Calculated properties

* Ti₃SnO₈ [P2]: GFN1-xTB (tight binding) calculated width of the largest electronic gap close to E_F 1.873 eV, calculated HOMO-LUMO gap 1.873 eV
* ScCd₃InO₆ [R3m], Na_Cd (site 2 of 3), 1 out of 12: vdW-DF-C09 (remark: doubtful: the moment doesn't fit the electron count, so bands are partly filled on this k-mesh) calculated width of the largest electronic gap close to E_F 0.615 eV, calculated HOMO-LUMO gap 0.000 eV
* Ba₃IrC₃N₃ [P6₃/m], Pd_Ir, 1 out of 4: r²SCAN calculated width of the largest electronic gap close to E_F 0.449 eV, calculated HOMO-LUMO gap 0.000 eV
* WMo₃S₂Se₆ [Pmm2]: HSE06 calculated width of the largest electronic gap close to E_F 1.274 eV, calculated HOMO-LUMO gap 1.274 eV
* W₂Se₃Te, 2D sheet: HSE06 calculated width of the largest electronic gap close to E_F 0.319 eV, calculated HOMO-LUMO gap 0.319 eV
* ZnS [P3m1], Si_S (site 6 of 8), 1 out of 24: HSE06 calculated width of the largest electronic gap close to E_F 1.093 eV, calculated HOMO-LUMO gap 0.785 eV, net spin magnetisation per cell 2 μ_B, largest local magnetic moment (spin contribution) 0.398 μ_B [lab value: undoped ZnS (phase not stated): band gap = 3.6 eV (bulk)]
* cubic Hf₃N₄, Pd_Hf, x_Pd = 4.17%: r²SCAN0 (remark: doubtful: the moment doesn't fit the electron count, so bands are partly filled on this k-mesh) calculated width of the largest electronic gap close to E_F 0.905 eV, calculated HOMO-LUMO gap 0.000 eV, net spin magnetisation per cell 0.750 μ_B, largest local magnetic moment (spin contribution) 0.480 μ_B [lab value: undoped Hf3N4 (I-43d): band gap = 1.8 eV (at an unstated temperature, by x-ray absorption and emission)]
* Ga2AlAs3 [R3], Sn substituting for Al (site 1 of 2), 1 in 8: r²SCAN+D3(BJ)-ATM calculated width of the largest electronic gap close to E_F 1.109 eV, calculated HOMO-LUMO gap 0.000 eV
* reidite (ZrSiO4) [I41/a], Cd substituting for Si, 1 in 8: HSE06 calculated width of the largest electronic gap close to E_F 4.627 eV, calculated HOMO-LUMO gap 0.000 eV, net spin magnetisation per cell 2 μ_B, largest local magnetic moment (spin contribution) 0.257 μ_B [lab value: undoped ZrSiO4 (I41/amd): band gap = 7.1 eV (estimate from synchrotron-excited luminescence spectra)]
* Sn2WMoS8 [P-6m2]: M08-HX calculated width of the largest electronic gap close to E_F 2.490 eV, calculated HOMO-LUMO gap 2.490 eV
* K2NiF4-type Ca₂SiO₄ [I4/mmm]: LDA calculated width of the largest electronic gap close to E_F 4.162 eV, calculated HOMO-LUMO gap 4.162 eV
* AgCd₂GaS₂Se₂ [Pm], V_S⁰ (next to 2 Cd and 2 Ga), 32-atom simulation cell: HSE06 calculated width of the largest electronic gap close to E_F 0.789 eV, calculated HOMO-LUMO gap 0.000 eV
* MgVSiO₅ [Cc], Si_V⁰, 32-atom simulation cell: r²SCAN calculated width of the largest electronic gap close to E_F 1.208 eV, calculated HOMO-LUMO gap 0.902 eV
* 3R-LaCuO₂, As_Cu, 1 out of 8: HSE06 (remark: doubtful) calculated width of the largest electronic gap close to E_F 1.553 eV
* Ag₂HgI₄ [I4̄2m], Zn_Hg, 1 out of 8: HSE06 calculated width of the largest electronic gap close to E_F 2.415 eV, calculated HOMO-LUMO gap 2.415 eV [lab value: Ag2HgI4 (I-4): band gap = 2.45 eV (nanostructure, diffuse reflectance)]
* CuGaCl₂I₂ [P1], Te_Cl (site 1 of 2), 1 out of 12: DD-r²SCANH (remark: doubtful) calculated width of the largest electronic gap close to E_F 2.796 eV